Calculated properties

crystal; space group; case; method; remark; result; experiment
Ge3 La1 Os1; I4mm; -; DFT-PBEsol; -; product of resistivity and electron mean free path along the c direction 13.11 10⁻¹⁶ Ω m²; -
YAuSTe; R-3m; -; vdW-DF2; -; V/N 28 Å^3/atom; -
ordered Hf0.5Zr0.5TaGe; I4mm; under uniaxial strain of -0.5% in the [110] direction; DFT-r2SCAN; without LO-TO splitting; highest phonon wavenumber at q = 0 (without LO–TO splitting) 245 cm-1; -
Hf1 O1 S2 Zn1; Cc; -; MACE-MPA-0 (machine-learned potential); -; θ_D from elastic constants 309.0 K; -
Lu1 O6 Sb1 Sr2; C2/m; -; DFT-PBEsol; -; ε_s 20; Lu1 O6 Sb1 Sr2 (cubic): static permittivity = 11.3 (at 1 MHz)
Ru1 Sn2; I4/mcm; ε_biax = +1.6% in the (100) plane, all other strains zero; PET-OMat-S (machine-learned potential); -; "E_strain 8.396 meV/atom; mean in-plane normal stress in the tension-positive convention 4.001 GPa"; -
Ir2 Ta1 Ti1; Pm; in the ZrTaIr2 lattice; DFT (LDA); -; "density of states within about 0.2 eV of the Fermi energy 0.748 states/eV per atom; average Fermi velocity 3.198 10⁵ m/s"; -
Ba1 O8 Si2 Sr2 Zn1; P-3m1; ε_biax = -2.25% in the (11-20) plane, all other strains zero; DD-r2SCANH; -; calculated E_g^dir 8.542 eV; -
Ta7 W1; Cmmm; -; SevenNet-l3i5 (machine-learned potential); without LO-TO splitting; highest phonon wavenumber at q = 0 (without LO–TO splitting) 159 cm-1; -
ordered Ga0.5Al0.5N; Pmc2_1; under biaxial strain of -2% in the (001) plane; DFT-HSE06; -; V/N 11 Å^3/atom; -
Ba4SbBiO; I4mm; -; TASK; -; CBM effective mass 0.29 mₑ; -
ordered AgInSe0.5S1.5; C2; under biaxial strain of +1.5% in the (001) plane; DFT-HSE06; -; lowest zone-center optical phonon frequency (negative if imaginary) 37.29 cm-1; -
corundum-type gallium(III) oxide; -; under biaxial strain of -1.2% in the (10-10) plane; r2SCAN+D3(BJ)-ATM; -; "orientationally averaged electronic relative permittivity ε_r,∞ 3.974; polarization-averaged long-wavelength refractive index 1.994"; "Ga2O3 (R-3c): refractive index = 2.01 (film, 269 nm, at 633 nm, spectroscopic ellipsometry); unstrained Ga2O3 (α, corundum, R-3c): electronic permittivity = 3.69"
Ni1 Ru2 Sc3; P4/mmm; -; DFT-HSE06; -; calculated energy gap 0.0 eV; -
Nb1 Si1 Zn2; P4/mmm; -; optB86b-vdW; -; calculated energy gap 0.0 eV; -
cesium triiodide; R-3m; -; DFT-r2SCAN; without LO-TO splitting; highest phonon wavenumber at q = 0 (without LO–TO splitting) 128 cm-1; CsI3 (Pnma): highest zone-centre phonon = 149 cm⁻¹ (far-IR spectroscopy)
CaAlSbO; P63mc; -; PET-MAD-S 1.6+D3(BJ) (machine-learned potential); -; bulk elastic modulus 62 GPa; -
F6 Pd1 Sr1; Fm-3m; under biaxial strain of +2% in the (001) plane; DFT-PBEsol; -; calculated E_g^dir 2.063 eV; -
Ag4 Ga1 Mg1 Zn2; P4/mmm; -; DFT-r2SCAN; -; "D_calc 8.356 g/cm³; mean nearest-neighbour distance 2.763 Å; cell parameter a 4.336 Å; c 6.936 Å; average nearest-neighbor distance at the 12-coordinate Ag site 2.873 Å"; -
Cd1 Hg1 Mg1 Se3; P-4m2; -; PET-OMAD-S (machine-learned potential); -; bulk elastic modulus 48 GPa; -
V2S5; C2/c; on the lattice of Ta2S5; DFT-HSE06; -; calculated energy gap 0.0 eV; -
InGaZnO4; R3m; at 2.5 GPa; DFT-r2SCAN; -; "lowest zone-center optical phonon frequency (negative if imaginary) 89.54 cm-1; lattice thermal conductivity at 300 K, averaged over x, y and z 24.11 W/m·K; basal-plane (⊥ c) lattice thermal conductivity at T = 300 K 27.27 W/m·K; lattice contribution to the c-axis thermal conductivity at 300 K 17.79 W/m·K; κ_l,avg (300 K, no isotope scattering) 24.68 W/m·K"; -
In1 Mg1 Rh1 Ti1; F-43m; -; optB88-vdW; -; calculated energy gap 0.5 eV; -
Al4 Ga1 N4 P1; P1; -; TPSSh; -; calculated energy gap 2.9 eV; -